{"formula": "Al1 La1 O5 Ti1", "sg": "C2/c", "case": "(001) biaxial strain, ε = +3%", "xc": "PET-MAD-S 1.6 (machine-learned potential)", "strain energy [meV per atom]": 17.18, "average in-plane stress (tensile positive) [GPa]": 6.965}
{"formula": "In4GaAsSb4", "sg": "Imm2", "case": "-1.6% biaxial strain in the (001) plane", "xc": "SOGGA", "average in-plane stress (tensile positive) [GPa]": -1.091}
{"formula": "Co8 Nb1 Ta1 W2", "sg": "P3m1", "case": "uniaxial [1-100] strain of -4.5%", "xc": "r²SCAN", "density of states within about 0.4 eV of the Fermi energy [states/eV per atom]": 1.335, "strain energy [meV per atom]": 32.49, "σ (uniaxial, tension positive) [GPa]": -18.88}
{"formula": "Ag1 C1 Hf1 Nb1", "sg": "P2/m", "xc": "r²SCAN", "calculated density [g/cm³]": 10.21, "mean nearest-neighbour distance [Å]": 2.387, "a-axis lattice constant [Å]": 5.522, "cell parameter along the b axis [Å]": 3.214, "c-axis lattice parameter [Å]": 7.406, "angle β between the conventional lattice vectors a and c [°]": 104.4}
{"formula": "O6 Re1 Sr1 Te1", "sg": "P312", "xc": "MS-PBEl", "average volume per atom [A^3/atom]": 15.3}
{"formula": "Na3NO3Se", "sg": "R3c", "case": "on the lattice of Ag3NO3Se", "xc": "M06-2X", "calculated min. direct gap [eV]": 6.371}
{"formula": "Al1 B1 Ba1 F2 O3", "sg": "P63/m", "case": "pressure: 4 GPa", "xc": "HSE06", "average volume per atom [A^3/atom]": 11.6, "experiment": "Al1 B1 Ba1 F2 O3 (P63/m) at ambient pressure: volume 12.12 Å³/atom (diffraction)"}
{"formula": "C4 Mo1 Ta3", "sg": "I4/mmm", "xc": "HSE06", "average volume per atom [A^3/atom]": 10.8}
{"formula": "LuAlC", "sg": "Cmcm", "xc": "PBEsol", "average volume per atom [A^3/atom]": 15.0}
{"formula": "Mo1 Se4 Sn1", "sg": "Cm", "case": "pressure: 4 GPa", "xc": "LDA", "density of states within about 0.2 eV of the Fermi energy [states/eV per atom]": 0.354}
{"formula": "Cu1 Ta2 W5", "sg": "Pm", "xc": "r²SCAN+SOC", "remark": "doubtful: it includes the strain energy of another functional's geometry", "formation enthalpy [eV/atom]": 0.13}
{"formula": "La3YAu4Sn4", "sg": "C2/m", "xc": "r²SCAN", "density of states within about 0.4 eV of the Fermi energy [states/eV per atom]": 0.414}